Ca2P2O7·H2O (P21/c): calculated and measured properties

Volume: expt.: 12.40 Å³/atom (180 K, diffraction) | calculated: DFT (r2SCAN) 11.6 Å³/atom